LiThAl44Si14 (P4/m)
functional: r2SCAN meta-GGA
atomic volume: 16 Å3/atom

Rb2NaCa4CuI12 (C2/m)
functional: r2SCAN meta-GGA
atomic volume: 43 Å3/atom

Zn2CoFe3O8 (R-3m)
functional: r2SCAN+U
atomic volume: 11 Å3/atom

Ag2BeSiSe2S2 (P1)
functional: r2SCAN+rVV10
atomic volume: 20 Å3/atom

ThRu2B2 (Fddd)
functional: r2SCAN meta-GGA
atomic volume: 15 Å3/atom

RbSrBi (P4/nmm)
functional: r2SCAN+rVV10
atomic volume: 47 Å3/atom

zinc uranate (ZnUO4) (P2/c)
functional: r2SCAN meta-GGA
atomic volume: 12 Å3/atom

Ag4PbHgZn4(AsO4)6 (C2)
functional: r2SCAN meta-GGA
atomic volume: 13 Å3/atom

niobium phosphide (NbP) (I41md)
functional: r2SCAN meta-GGA
atomic volume: 16 Å3/atom

rhombohedral indium sesquioxide
functional: r2SCAN meta-GGA
atomic volume: 13 Å3/atom
experiment: volume = 12.61 Å³/atom (diffraction)

Pd2PtCu4 (P-1)
functional: r2SCAN meta-GGA
atomic volume: 13 Å3/atom

Hf4PbC3Bi (P2/m)
functional: r2SCAN meta-GGA
atomic volume: 18 Å3/atom